Computed values

| Compound | Space group | Case | Functional | Remark | Result | expt. |
|---|---|---|---|---|---|---|
| Zn2Al2O5 | P63/mmc | - | PBEsol | - | cell length a 3.087 Å; unit-cell edge length c 22.31 Å; mass density 4.776 g cm⁻³; average nearest-neighbor distance ⟨d_NN⟩ 1.915 Å; shortest O–neighbor distance in the first coordination shell 1.782 Å; maximum first-shell bond length around oxygen 2.004 Å | - |
| WS2 (tungsten disulfide) | P63/mmc | biaxially strained by -1.2% in the (0001) plane | PBE+D3(BJ) | - | cell length a 3.115 Å; unit-cell edge length c 12.18 Å; mass density 8.048 g cm⁻³; average nearest-neighbor distance ⟨d_NN⟩ 2.400 Å; shortest S–neighbor distance in the first coordination shell 2.400 Å; maximum first-shell bond length around sulfur 2.400 Å | unstrained WS2 (2H, P63/mmc): a = 3.153, c = 12.323 Å; unstrained WS2 (molybdenite, P63/mmc): density 7.7325 g/cm³ (299 K, X-ray diffraction) |
| AlS | I4/mcm | at 2 GPa | r2SCAN | - | cell length a 7.484 Å; unit-cell edge length c 5.702 Å; mass density 2.456 g cm⁻³; average nearest-neighbor distance ⟨d_NN⟩ 2.395 Å; mean first-shell distance ⟨R⟩ for the Al site 3.043 Å | - |
| Li2AuP | P63/mmc | biaxially strained by +1.2% in the (0001) plane | PBEsol | - | cell length a 4.282 Å; unit-cell edge length c 7.697 Å; mass density 6.570 g cm⁻³; average nearest-neighbor distance ⟨d_NN⟩ 2.510 Å; shortest Au–neighbor distance in the first coordination shell 2.472 Å; maximum first-shell bond length around gold 2.472 Å | - |
| HgMg2SeTe2 | P3m1 | biaxially strained by +1.2% in the (0001) plane | PBEsol | - | cell length a 4.527 Å; unit-cell edge length c 10.72 Å; mass density 5.091 g cm⁻³; average nearest-neighbor distance ⟨d_NN⟩ 2.701 Å; shortest Hg–neighbor distance in the first coordination shell 2.796 Å; maximum first-shell bond length around mercury 2.817 Å | - |
| GeSi2 | I-4m2 | - | PBEsol | - | cell length a 3.892 Å; unit-cell edge length c 16.51 Å; mass density 3.421 g cm⁻³; average nearest-neighbor distance ⟨d_NN⟩ 2.377 Å | - |
| Zn3S2Se | Cm | -1.6% uniaxial strain parallel to [100] | r2SCAN | - | cell length a 14.14 Å; cell length b 3.884 Å; unit-cell edge length c 9.290 Å; mass density 4.587 g cm⁻³; average nearest-neighbor distance ⟨d_NN⟩ 2.344 Å; shortest Se–neighbor distance in the first coordination shell 2.411 Å | - |
| TaNb7C4N4 | C2 | +0.8% biaxial strain in the (001) plane | r2SCAN | - | cell length a 8.357 Å; cell length b 10.49 Å; unit-cell edge length c 5.730 Å; mass density 8.602 g cm⁻³; average nearest-neighbor distance ⟨d_NN⟩ 2.232 Å; shortest Ta–neighbor distance in the first coordination shell 2.230 Å | - |
| LiTaO3 | R-3c | -2.25% uniaxial strain along [1-100] | PBEsol | - | cell length a 5.101 Å; unit-cell edge length c 13.76 Å; mass density 7.481 g cm⁻³; average nearest-neighbor distance ⟨d_NN⟩ 1.942 Å; shortest O–neighbor distance in the first coordination shell 1.931 Å; maximum first-shell bond length around oxygen 1.984 Å | unstrained LiTaO3 (R3c): density 7450 kg/m³ (single crystal, trigonal 3m); unstrained LiTaO3 (trigonal, R-3c): a = 5.22, c = 13.763 Å |
| SnSb2Te4 | - | sheet | PBE | - | cell length a 4.359 Å; average nearest-neighbor distance ⟨d_NN⟩ 3.078 Å; vertical distance between the top and bottom atoms 11.13 Å; shortest Sn–neighbor distance in the first coordination shell 3.164 Å; maximum first-shell bond length around tin 3.164 Å | - |
| Tm6Ni2Sn | Immm | - | PBE | - | cell length a 9.162 Å; cell length b 9.518 Å; unit-cell edge length c 10.03 Å | - |
| beta-SnS | Cmcm | -1.2% uniaxial strain along [001] | rev-vdW-DF2 | - | cell length a 4.109 Å; cell length b 11.53 Å; unit-cell edge length c 4.052 Å; mass density 5.217 g cm⁻³; average nearest-neighbor distance ⟨d_NN⟩ 2.606 Å; shortest S–neighbor distance in the first coordination shell 2.606 Å | unstrained SnS (orthorhombic, Pnma): density 5.22 g/cm³ (298 K) |
| InGa2P2As | Imm2 | - | PBE | - | cell length a 4.034 Å; cell length b 4.051 Å; unit-cell edge length c 17.30 Å; mass density 4.594 g cm⁻³; average nearest-neighbor distance ⟨d_NN⟩ 2.450 Å | - |
| YSc4N5 | I4/m | - | PBEsol | - | cell length a 7.190 Å; unit-cell edge length c 4.567 Å; mass density 4.765 g cm⁻³; average nearest-neighbor distance ⟨d_NN⟩ 2.210 Å; shortest Sc–neighbor distance in the first coordination shell 2.192 Å; maximum first-shell bond length around scandium 2.288 Å | - |
| MnCuAl4 | I422 | - | PBE | - | cell length a 5.933 Å; unit-cell edge length c 5.253 Å; mass density 4.066 g cm⁻³; average nearest-neighbor distance ⟨d_NN⟩ 2.507 Å | - |
| SmGdLu2S6 | P21/m | - | PBE+U | - | cell length a 10.98 Å; cell length b 3.933 Å; unit-cell edge length c 11.25 Å; cell angle beta (conventional cell) 108.6 degrees | - |
| B2Nb2SO7 | Cm | -2% biaxial strain in the (010) plane | PBEsol | - | cell length a 8.451 Å; cell length b 6.308 Å; unit-cell edge length c 5.490 Å; mass density 5.026 g cm⁻³; average nearest-neighbor distance ⟨d_NN⟩ 1.587 Å; shortest S–neighbor distance in the first coordination shell 1.859 Å | - |
| bromellite (beryllium oxide) | - | +1% uniaxial strain parallel to [11-20] | PBEsol | - | cell length a 2.697 Å; unit-cell edge length c 4.371 Å; mass density 2.997 g cm⁻³; average nearest-neighbor distance ⟨d_NN⟩ 1.646 Å; shortest O–neighbor distance in the first coordination shell 1.646 Å; maximum first-shell bond length around oxygen 1.654 Å | unstrained BeO (wurtzite, P63mc): a = 2.7, c = 4.38 Å, density 3.01 g/cm³ (X-ray density) |
| Ti5Al2C3 | R-3m | - | PBEsol | - | cell length a 3.045 Å; unit-cell edge length c 48.21 Å; mass density 4.237 g cm⁻³; average nearest-neighbor distance ⟨d_NN⟩ 2.242 Å | a = 3.064, c = 48.23 Å (powder, X-ray diffraction) |
| ZrTi3O8 | P-4m2 | - | PBE | - | cell length a 3.861 Å; unit-cell edge length c 9.993 Å; mass density 4.045 g cm⁻³; average nearest-neighbor distance ⟨d_NN⟩ 1.982 Å; shortest Zr–neighbor distance in the first coordination shell 2.027 Å; maximum first-shell bond length around zirconium 2.212 Å | - |
| Th2CoAu3 | P-6m2 | - | r2SCAN | - | cell length a 4.651 Å; unit-cell edge length c 7.104 Å; mass density 13.90 g cm⁻³; average nearest-neighbor distance ⟨d_NN⟩ 2.861 Å | - |
| CoMnO3 | R-3 | biaxially strained by -0.8% in the (0001) plane | PBEsol | not the ground state | cell length a 4.811 Å; unit-cell edge length c 13.82 Å; mass density 5.819 g cm⁻³; average nearest-neighbor distance ⟨d_NN⟩ 1.900 Å; shortest Mn–neighbor distance in the first coordination shell 1.883 Å; maximum first-shell bond length around manganese 1.927 Å | unstrained CoMnO3 (ilmenite, R-3): a = 4.933, c = 13.71 Å (298 K) |
| Ru2SnSeS2 | Pc | +2% biaxial strain in the (010) plane | PBE | - | cell length a 6.348 Å; cell length b 6.032 Å; unit-cell edge length c 6.330 Å; mass density 6.868 g cm⁻³; average nearest-neighbor distance ⟨d_NN⟩ 2.393 Å; shortest Ru–neighbor distance in the first coordination shell 2.271 Å | - |
| BaPbSn2O6 | I-42m | biaxially strained by +3% in the (001) plane | PBE | - | cell length a 6.021 Å; unit-cell edge length c 8.235 Å; mass density 7.542 g cm⁻³; average nearest-neighbor distance ⟨d_NN⟩ 2.236 Å; shortest O–neighbor distance in the first coordination shell 2.059 Å; maximum first-shell bond length around oxygen 2.150 Å | - |